Computed values

DFT-PBE run on CrFe4As2 (P42/mnm) finished: enthalpy of formation = 0.02 eV per atom
DFT-PBE run on matlockite (PbFCl) (#129) finished: lowest Γ-point phonon frequency excluding acoustic modes (imaginary reported as negative) = 36.22 1/cm, orientationally averaged electronic relative permittivity εr,∞ = 4.521, zero-frequency electronic refractive index (directional average) = 2.126, birefringence (ne − no) = -0.133 [experiment: refractive index = 2.1 (matlockite, at 589 nm)]
DFT-r2SCAN run on LaBi2O4Cl (#123), strained +0.75% in shear between [110] and [001] finished: lowest Γ-point phonon frequency excluding acoustic modes (imaginary reported as negative) = 51.73 1/cm
HSE06@PBE run on La4N2Te3 (#58) finished: theoretical Eg (direct) = 1.337 eV
DFT (LDA) run on ZrRh (Pm-3m) (remark: doubtful) finished: density of electronic states g(E) within roughly 0.2 eV on either side of the Fermi level = 1.058 states/eV per atom, average Fermi velocity = 4.761 10⁵ m/s
DFT-PBEsol run on Fe3Co2O5 (#166), uniaxially strained by -1% along [0001] (remark: doubtful) finished: net magnetic moment μ = 1.79 μB per atom
PET-OMat-S (machine-learned potential) run on Li4BN2Cl (#123) finished: volume = 17.1 Å³ per atom
DFT (LDA) run on ScTaO4 (P21), +3% biaxial strain in the (100) plane finished: theoretical VBM–CBM gap = 2.94 eV
PBE+U run on Ba3Mo2MnO9 (P63/mmc) finished: a-axis length = 5.953 angstrom, lattice parameter c = 14.10 angstrom
PW91 run on WGePt (#107) finished: density of electronic states g(E) within roughly 0.2 eV on either side of the Fermi level = 0.581 states/eV per atom, average Fermi velocity = 4.124 10⁵ m/s
PBE0 run on ordered Ga0.5In0.5As (#115), keeping the GaInP2 lattice finished: theoretical VBM–CBM gap = 2.12 eV [experiment: unstrained Ga0.5In0.5As (alloy, F-43m): band gap = 0.81 eV]
DFT-PBEsol run on Ga2AlN3 (#156), +1% (0001) biaxial strain finished: lowest Γ-point phonon frequency excluding acoustic modes (imaginary reported as negative) = 123.8 1/cm
DFT-PBE run on YSc2InN4 (#10), strained +4.5% in shear between [100] and [010] finished: theoretical Eg (direct) = 0.699 eV
DFT-PBEsol run on BaPbZrHfO6 (#47) finished: mass per unit volume = 8.256 g/cm3, average distance from each atom to its closest neighbor = 2.241 angstrom, a-axis length = 4.150 angstrom, unit cell dimension b = 5.866 angstrom, lattice parameter c = 5.867 angstrom, average Hf-site bond length (6 nearest neighbors) = 2.067 angstrom
GFN1-xTB (tight binding) run on In4AlP5 (Imm2) finished: volume = 25.3 Å³ per atom
DFT-PBE run on Li2VO3 (Cc) finished: mass per unit volume = 3.676 g/cm3, average distance from each atom to its closest neighbor = 1.966 angstrom, a-axis length = 5.196 angstrom, unit cell dimension b = 8.496 angstrom, lattice parameter c = 5.023 angstrom, lattice parameter β (conventional cell) = 113.2 degrees
DFT-r2SCAN run on Ga3N2As (#156), +1% biaxial (0001) strain at constant perpendicular cell length finished: density of electronic states g(E) within roughly 0.2 eV on either side of the Fermi level = 0.084 states/eV per atom, energy difference ΔE with respect to the unstrained lattice = 2.597 meV atom⁻¹, half-trace of the in-plane stress tensor (compression negative) = 2.824 GPa
DFT-PBE run on HfMn (#187) (remark: not the ground state) finished: density of electronic states g(E) within roughly 0.2 eV on either side of the Fermi level = 0.962 states/eV per atom, average Fermi velocity = 2.748 10⁵ m/s, spin polarisation of the electronic states near the Fermi level = -12.35 %, VRH shear modulus G = 29.53 GPa, Hill Young's modulus EH = 80.22 GPa, elastic stiffness c11 = 132.2 GPa
DFT-PBEsol run on SnWSe5 (#107) finished: volume = 44.8 Å³ per atom
r²SCAN+rVV10 run on CrMoN2 (#25), keeping the WMoN2 lattice finished: net magnetic moment μ = 0.48 μB per atom
DFT-PBEsol run on rock-salt HfN (Fm-3m) finished: mass per unit volume = 14.12 g/cm3, average distance from each atom to its closest neighbor = 2.245 angstrom, a-axis length = 4.490 angstrom, average Hf-site bond length (6 nearest neighbors) = 2.245 angstrom [experiment: density = 13.6 g/cm³ (NaCl type), a = 4.524 Å (B1 (NaCl))]
DFT-r2SCAN run on Sn5Ge11 (P3m1), at 1 GPa finished: volume = 26.1 Å³ per atom
r²SCAN+D3(BJ) run on 1T'-molybdenum(IV) telluride, uniaxially strained by -1% along [010] finished: volume = 25.7 Å³ per atom [experiment: unstrained MoTe2 (P63/mmc): volume = 24.96 Å³/atom (diffraction)]
MACE-MPA-0+D3(BJ) (machine-learned potential) run on In3GaAl2N6 (P3m1) finished: volume = 13.2 Å³ per atom